{"formula": "Cr5Co3", "sg": "Cmmm", "xc": "PBEsol", "mass density [g/cc]": 8.432, "mean nearest-neighbour distance [Å]": 2.357, "cell parameter a [Å]": 5.850, "unit-cell parameter b [Å]": 7.688, "unit cell dimension c [Å]": 3.825, "⟨dNN⟩ (Co site, 14-fold coordination) [Å]": 2.572}
{"formula": "MoMnAs", "sg": "P4/nmm", "xc": "PET-OMat-S (machine-learned potential)", "remark": "not the ground state; without LO-TO splitting", "ω_max(Γ) [1/cm]": 242}
{"formula": "rorisite (CaFCl)", "case": "(001) in-plane biaxial strain of +2.4%", "xc": "PBEsol", "wavenumber of the lowest-lying optical phonon at the Brillouin zone centre (negative if imaginary) [1/cm]": 121.4}
{"formula": "Zr6CBi", "sg": "R-3", "xc": "HSE06", "remark": "without LO-TO splitting", "ω_max(Γ) [1/cm]": 614}
{"formula": "LaLuV2O8", "sg": "I-4m2", "case": "(100) in-plane biaxial strain of -0.8%", "xc": "r²SCAN", "strain-induced change in total energy [meV/atom]": 2.130, "average in-plane stress (tensile positive) [GPa]": -2.640}
{"formula": "anti-Ruddlesden–Popper Ca4Bi2O", "case": "ε_[100] = +1.5%, uniaxial", "xc": "PBEsol", "conduction-band effective mass [m0]": 0.20}
{"formula": "monoclinic arsenic(III) telluride", "case": "ε_[001] = +3%, uniaxial", "xc": "PET-MAD-S 1.6+D3(BJ) (machine-learned potential)", "strain-induced change in total energy [meV/atom]": 1.935, "applied uniaxial stress (σ > 0 for tension) [GPa]": 0.696}
{"formula": "Ba3NiO4", "sg": "R-3c", "case": "(0001) in-plane biaxial strain of +1%", "xc": "rigid-ion Morse (force field)", "V/N [A^3/atom]": 19.2}
{"formula": "Cu3Al", "sg": "P63/mmc", "xc": "EAM (force field)", "V/N [A^3/atom]": 11.6}
{"formula": "Li2GeCl4", "sg": "I4/mmm", "xc": "r2SCAN+rVV10", "conduction-band effective mass [m0]": 0.23}
{"formula": "Sc2MnRu3", "sg": "P-3m1", "xc": "r²SCAN", "net spin moment [Bohr magnetons per atom]": 0.47}
{"formula": "hexalithium uranate (Li6UO6)", "sg": "R-3", "lab value": "a = 8.381 Å", "xc": "PBEsol", "cell parameter a [Å]": 8.351, "unit cell dimension c [Å]": 7.359, "mass density [g/cc]": 4.210, "mean nearest-neighbour distance [Å]": 1.952}
{"formula": "BaMn2Si2", "sg": "I4/mmm", "xc": "MACE-MPA-0 (machine-learned potential)", "remark": "doubtful: it relaxed to a cell whose proportions differ from the given one's by over 8%", "B0 [GPa]": 58}
{"formula": "Ag2ZnSiO4", "sg": "Pc", "case": "(001) in-plane biaxial strain of +0.8%", "xc": "PBEsol", "remark": "doubtful", "directional harmonic mean hole mass ⟨1/mh*⟩⁻¹ [m0]": 3.369}
{"formula": "CH6N4O4", "sg": "P21/c", "case": "external pressure of 4 GPa", "lab value": "CH6N4O4 (P21/c) at ambient pressure: volume 9.09 Å³/atom (296 K, diffraction)", "xc": "PET-MAD-S 1.6+D3(BJ) (machine-learned potential)", "V/N [A^3/atom]": 7.5}
{"formula": "Ir2Co8NiRh", "sg": "C2", "xc": "PBEsol", "enthalpy of formation [eV atom⁻¹]": 0.05}
{"formula": "Hg3Zn5S6Te2", "sg": "P3m1", "case": "-0.5% uniaxial strain along [0001]", "xc": "HSE06", "V/N [A^3/atom]": 24.3}
{"formula": "Be3ZnSTe3", "sg": "R3m", "xc": "HSE06", "B0 [GPa]": 63}
{"formula": "ScPdNS", "sg": "P4/mmm", "case": "using the ScNiNS cell parameters", "xc": "r²SCAN", "reflectance at 589 nm [%]": 59.42, "n at 589 nm": 1.277, "extinction coefficient κ (λ = 589 nm)": 2.720, "n at 193 nm": 2.029, "extinction coefficient κ (λ = 193 nm)": 1.225}
{"formula": "SnPbMg2Se2Te2", "sg": "P3m1", "case": "(0001) in-plane biaxial strain of -3%", "xc": "r²SCAN", "directional harmonic mean hole mass ⟨1/mh*⟩⁻¹ [m0]": 0.500, "optical transition energy (median) [eV]": 4.118, "strain-induced change in total energy [meV/atom]": 14.01, "average in-plane stress (tensile positive) [GPa]": -2.400}
{"formula": "SiHBr3", "sg": "P63", "case": "external pressure of 2 GPa", "xc": "r2SCAN+D3(BJ)", "V/N [A^3/atom]": 25.1}
{"formula": "niobia (Nb2O5)", "sg": "C2/m", "case": "applied [001]–[010] shear of +3%", "lab value": "unstrained Nb2O5 (B, C2/c): refractive index 2.64 (at 632.8 nm)", "xc": "HSE06+BSE", "binding energy Eb of the lowest-energy direct exciton [eV]": 0.666, "optical gap (lowest bright exciton) [eV]": 3.586, "BSE refractive index at 589 nm": 2.209}
{"formula": "carbon dioxide (CO2)", "sg": "Pbcn", "xc": "HSE06+D3", "remark": "doubtful", "directional harmonic mean hole mass ⟨1/mh*⟩⁻¹ [m0]": 3.486}
{"formula": "NbAg2", "sg": "Immm", "case": "using the NbPt2 cell parameters", "xc": "HISS", "mean density of states in a window of roughly ±0.2 eV centred on EF [states/eV per atom]": 0.383, "average electron speed at the Fermi level [10⁵ m/s]": 5.086}
{"formula": "CaCu6Ga2", "sg": "P4/mmm", "xc": "HSE06", "V/N [A^3/atom]": 15.5}
{"formula": "SrCaTe4", "sg": "P4/nbm", "xc": "PBEsol", "B0 [GPa]": 39}
{"formula": "Cs2CaMn2Te4", "sg": "C2/m", "xc": "r2SCANh", "net spin moment [Bohr magnetons per atom]": 0.00}
{"formula": "Zr2AlO", "sg": "P63/mmc", "case": "using the Ti2AlO cell parameters", "xc": "PBEsol", "calculated electronic band gap [eV]": 0.00}
{"formula": "Mn3CoGa4", "sg": "P4/mmm", "xc": "PBEsol+DMFT", "largest long-lived d-shell local moment in the paramagnetic state [μB]": 2.620, "maximum instantaneous local moment of a d shell [μB]": 3.019}
{"formula": "RhAgRu6", "sg": "P2/m", "xc": "WC", "mean density of states in a window of roughly ±0.2 eV centred on EF [states/eV per atom]": 1.060}
{"formula": "ScVCr2O6", "sg": "R3", "xc": "LAK", "remark": "not the ground state; doubtful", "conduction-band effective mass [m0]": 8.63}
{"formula": "TiZr2S5Se", "sg": "Cm", "case": "(001) in-plane biaxial strain of -1.5%", "xc": "PET-OMAD-S+D3(BJ) (machine-learned potential)", "V/N [A^3/atom]": 19.3}